When SnGeO4 in I-4m2 is calculated with rigid-ion Morse (force field), the volume is 11.7 Å³ per atom. When Cs4MnPd3F12 in R-3m is calculated with PBE+U, the volume is 18.6 Å³ per atom. We ran PBE+D4 on CdZnTe2 in R3m and found that its volume is 31.7 Å³ per atom. We ran rev-vdW-DF2 on ScGe2SbTe5 in P3m1 (+0.5% biaxial strain in the (0001) plane) and found that its volume is 29.3 Å³ per atom. We ran PBE+U on NaEuHf2F11 in I4/m and found that its volume is 13.0 Å³ per atom. When trigonal GeSb2Te4 is calculated with rev-vdW-DF2, the volume is 31.1 Å³ per atom. When TaRuIrCo in Pmmm (-0.5% biaxial strain in the (100) plane) is calculated with r²SCAN, the volume is 13.7 Å³ per atom. When rhombohedral GeSe in R3m is calculated with PBEsol, the volume is 21.7 Å³ per atom. As measured, GeSe (Pnma) has a volume of 22.57 Å³/atom (diffraction). When Cd3SSeTe in P3m1 (-1.5% biaxial strain in the (0001) plane) is calculated with PBEsol, the volume is 28.4 Å³ per atom. We ran rev-vdW-DF2 on NbSnSSe3 in P3m1 and found that its volume is 22.6 Å³ per atom. When W2MoGe3Si3 in I4mm (+2% biaxial strain in the (001) plane) is calculated with r²SCAN, the volume is 14.7 Å³ per atom. We ran PBE on WC-type HfS in P-6m2 and found that its volume is 17.2 Å³ per atom.